DFT results

orthorhombic Mg15Hf16WN32 in #25 by r2SCAN => volume 11 Å^3/atom
cubic CsLiMoO4 in #216 by r2SCAN+rVV10 => formation energy from the elements -2.3 eV per atom
orthorhombic Cu5MnSe4 in #74, elements: metals by r2SCAN => minimum site-exchange energy of two unlike atoms 0.10 eV
trigonal RbK3Cu12Se8 in #164 by r2SCAN => bulk modulus B_0 20 GPa
tetragonal AgBF4 in #82 by r2SCAN => crystal density 4.49 g/cm^3, energy relative to competing phases 28 meV per atom, E_coh 4.55 eV per atom
monoclinic Ta4AlSiB4 in #13, (010) surface plane by r2SCAN => surface formation energy 1.9 J m⁻²
tetragonal CsNa2Ba2H4I2Cl in #139 by r2SCAN => formation energy from the elements -1.2 eV per atom
Ba2RhH2 in I4/mmm by r2SCAN+rVV10 => bulk modulus B_0 21 GPa
orthorhombic CuZnGa2Al(NH3)Se5S in #31 by rev-vdW-DF2 => formation energy from the elements -0.5 eV per atom
orthorhombic Ir2Te3Se3 in #31, (100) surface plane by r2SCAN+rVV10 => surface formation energy 0.7 J m⁻²
tetragonal RaBe2As2 in #139 by r2SCAN => crystal density 6.31 g/cm^3, energy relative to competing phases -62 meV per atom, E_coh 3.67 eV per atom
tetragonal Ba2CdZnTe4 in #121 by r2SCAN+rVV10 => magnetization M 0.0 Bohr magnetons per atom
rhombohedral AgHg(BF4)F6 in #148 by r2SCAN+rVV10 => formation energy from the elements -1.7 eV per atom
orthorhombic La4Ni3O9 in #36, (100) surface plane, on: anion by r2SCAN+U => adsorption energy of atomic hydrogen on a surface anion 0.62 eV
ZnSc2Se4 in P63mc by r2SCAN => theoretical energy gap 1.0 eV; vs experimental value: ZnSc2Se4 (Fd-3m): band gap = 1.35 eV (powder, diffuse reflectance)
Cu2CdSiS4 in Pc, P on S's site by the study of a defect in DD-RSH-CAM (with r2SCAN's lattice and size correction) => depth of the defect donor level below the conduction band edge (DD-RSH-CAM functional) 3.15 eV, defect acceptor ionization energy E_A − E_V from DD-RSH-CAM 1.52 eV, distance of the deepest charge transition level from the closer band edge, calculated with DD-RSH-CAM 1.52 eV
tetragonal LaInTe in #129 by r2SCAN+rVV10 => bulk modulus B_0 51 GPa
tetragonal NbRh4Sb in #139 by r2SCAN => magnetization M 0.0 Bohr magnetons per atom
SnV9O25 in P-1 by r2SCAN+U (remark: the magnetic order is undecided) => maximum magnetic moment on an individual atom 0.82 μB, saturation magnetization 0.03 T, energetic preference for ferromagnetism over the lowest-lying alternative ordering 0.0 meV per magnetic atom
trigonal Ni2In2Al in #164 by PBEsol => crystal density 7.80 g/cm^3, energy relative to competing phases 45 meV per atom, electronic density of states at the Fermi level N(E_F) 0.29 per eV per atom
Ba3In3Ge2TaO14 in P3 by HSE06 => theoretical energy gap 4.4 eV
triclinic Sc9Bi5O5 in #2 by r2SCAN+rVV10 => crystal density 6.88 g/cm^3, energy relative to competing phases 27 meV per atom, E_coh 5.57 eV per atom, electronic density of states at the Fermi level N(E_F) 0.31 per eV per atom
B1 PbSe, neutral Pb monovacancy by r2SCAN+rVV10 => net moment change per monovacancy (ΔM_vac) 0.00 μB
tetragonal RhNbO4 in #109 by r2SCAN => formation energy from the elements -2.1 eV per atom